Formula	Symmetry	Theory	Remark	Energy of formation [eV per atom]	measured
orthorhombic In<sub>2</sub>Ga<sub>2</sub>P<sub>3</sub>Sb	Amm2	PET-MAD-S 1.6 (machine-learned potential)	-	-0.32	-
cubic Cs<sub>2</sub>CdSnI<sub>6</sub>	Fm-3m	PBEsol+D3	-	-1.29	-
triclinic LaSeO<sub>3</sub>F	P-1	DFT-PBEsol	-	-2.41	-
Hf2Zr3Zn	P4/mmm	MS-B86bl	-	-0.08	-
In4NAs2Sb	I-4	vdW-DF-cx	doubtful: it includes the strain energy of another functional's geometry	-0.05	-
cubic Sr<sub>2</sub>AlVO<sub>6</sub>	Fm-3m	DFT (LDA)	doubtful: it includes the strain energy of another functional's geometry	-3.23	-
cubic LaYPd<sub>2</sub>	Fm-3m	MS-B86bl	doubtful: it includes the strain energy of another functional's geometry	-0.79	-
rhombohedral Be<sub>2</sub>CdZnSe<sub>4</sub>	R3m	DFT-HSE06	-	-0.78	-
rhombohedral Li<sub>4</sub>CuBr<sub>5</sub>	R3m	vdW-DF-cx	-	-1.51	-
monoclinic V<sub>4</sub>Mo<sub>2</sub>N<sub>3</sub>	C2	DFT-PBEsol	-	-0.88	-
LiTeO3F	C2/m	HSE06+D3(BJ)	-	-1.33	-
LaCo2B2	Fddd	SevenNet-l3i5 (machine-learned potential)	-	-0.51	-
orthorhombic PtSiS	Pca2<sub>1</sub>	PET-MAD-S 1.6 (machine-learned potential)	-	-0.84	-
tetragonal LaAgZnGa<sub>2</sub>	I-4m2	DFT-HSE06	-	-0.53	-
rhombohedral In<sub>3</sub>Ga<sub>2</sub>AsSb<sub>4</sub>	R3m	DFT-HSE06	-	-0.24	-
monoclinic InAlTe<sub>3</sub>	C2/m	rVV10	-	-0.28	-
WV2SiC4	P3m1	DFT-r2SCAN	-	0.06	-
rhombohedral RbAlSe<sub>2</sub>	R-3m	PET-OMat-S (machine-learned potential)	-	-0.96	-
trigonal Mn<sub>2</sub>AlSi<sub>2</sub>	P-3m1	rMS-RPBEl	not the ground state	-0.14	-
rhombohedral Mg<sub>3</sub>Al<sub>2</sub>O<sub>6</sub>	R3m	DFT-r2SCAN	-	-2.99	-
monoclinic Nb<sub>10</sub>PbSi	C2/m	DFT-HSE06	-	-0.10	-
tetragonal Pd<sub>2</sub>ZnAl	P4/mmm	PET-OMat-S (machine-learned potential)	-	-0.73	-
HfRh	Pmma	DFT-HSE06	-	-1.00	HfRh (Pm-3m): formation enthalpy = -191.6 kJ/mol (experimental value quoted from Topor and Kleppa)
CrMn2Ni	P4/mmm	PET-OMat-S (machine-learned potential)	-	0.00	-
AgCrO2	Cmcm	DFT-PBEsol	-	-1.35	-
orthorhombic RuMo<sub>2</sub>Al	Ama2	PET-MAD-S 1.6 (machine-learned potential)	-	-0.23	-
orthorhombic Ti<sub>2</sub>TaAu	Ama2	DFT-r2SCAN	-	-0.31	-
rhombohedral MgLa<sub>2</sub>ZrO<sub>6</sub>	R-3	DFT-r2SCAN	-	-3.58	-
ordered CsAsTe₀.₅S₀.₅Se₂	#1	r2SCAN-L	doubtful: it includes the strain energy of another functional's geometry	-0.48	-
orthorhombic LaMoN<sub>3</sub>	Ama2	DFT-HSE06	-	-0.92	-
LiZn2GaO4	I-42m	DFT-r2SCAN	-	-1.91	-
orthorhombic Cd<sub>3</sub>Zn<sub>2</sub>Se<sub>2</sub>Te<sub>3</sub>	Imm2	DFT-HSE06	-	-0.66	-